Q: What does DFT (r2SCAN) give for VNbSe4 (space group Pmma)?
A: The volume is 37.0 Å³/atom.

Q: What does SevenNet-l3i5 (machine-learned potential) give for rocksalt SnS (space group Fm-3m)?
A: The volume is 25.0 Å³/atom.
In experiments on it, the volume is 24.39 Å³/atom (diffraction).

Q: What does PET-OMat-S (machine-learned potential) give for AlAg2Ni (space group Pmm2) (at 12 GPa)?
A: The volume is 14.0 Å³/atom.

Task: estimate the r²SCAN+D3(BJ) result for P (space group Cmce) (at 2 GPa) (remark: doubtful: it relaxed to a cell whose proportions differ from the given one's by over 8%).
Answer: volume 18.2 Å³/atom
When P (Cmce) at ambient pressure is measured, the volume is 19.03 Å³/atom (293 K, diffraction).